W3N (P6322) by PBEsol => volume per atom 13.1 Å^3/atom
Pd3In (Pm-3m), +1.2% biaxial strain in the (110) plane by PBEsol => volume per atom 15.8 Å^3/atom
Ga8P7Sb (No. 121) by PET-OMat-S (machine-learned potential) => volume per atom 21.9 Å^3/atom
CH2N4 (P1) by HSE06+D3 => volume per atom 10.5 Å^3/atom
Zn2HgTe3 (No. 8), ordered Imm2 structure by r²SCAN => volume per atom 30.7 Å^3/atom
Nb2O5 (Pnma) by PBEsol => volume per atom 13.9 Å^3/atom; vs lab value: Nb2O5 (C2/c): volume 11.91 Å³/atom (diffraction)
Sc4AsTe4 (No. 87) by r²SCAN => volume per atom 27.0 Å^3/atom
Ru2CrY2 (No. 71) by r2SCAN+rVV10 => volume per atom 19.1 Å^3/atom